Simulation summary

In4Se3S (space group P-3m1, No. 164) (P-3m1 ordered phase, 0% dissimilar pairs) was studied in HSE06, where its theoretical band gap equals 1.31 eV.
Li2H2SbCl (space group Pm) (at 5 GPa) was studied in HSE06, where its theoretical band gap equals 0.36 eV.
Experiment gives Ge2SeS (alloy, Pnma) a band gap of 1.38 eV (polarised absorption and photoreflectance). Within WC, Ge2SeS (space group Pmc21) is found to have a theoretical band gap of 0.84 eV.
Within WC, the nickel zinc indium antimonide NiZnInSb (space group P3m1, No. 156) ((0001)-plane biaxial strain: +1.5%, cell clamped out of plane) is found to have a theoretical band gap of 0.00 eV.
Measurements on HfSe2 (P-3m1) find a band gap of 1.13 eV. 1T-hafnium diselenide (space group P-3m1, No. 164) was studied in rev-vdW-DF2, where its theoretical band gap equals 0.45 eV.
soda niter (sodium nitrate) ((0001)-plane biaxial strain: +1.5%, cell clamped out of plane) was studied in PBEsol, where its theoretical band gap equals 3.01 eV.
Within PBE, SnSiO4 (space group P21, No. 4) (cell parameters taken from GeSiO4) is found to have a theoretical band gap of 2.58 eV.
Within r2SCAN+D3(BJ), Sn3S2Se4 (space group P3m1, No. 156) ([1-100] axis strained uniaxially by +1.5%) is found to have a theoretical band gap of 0.91 eV.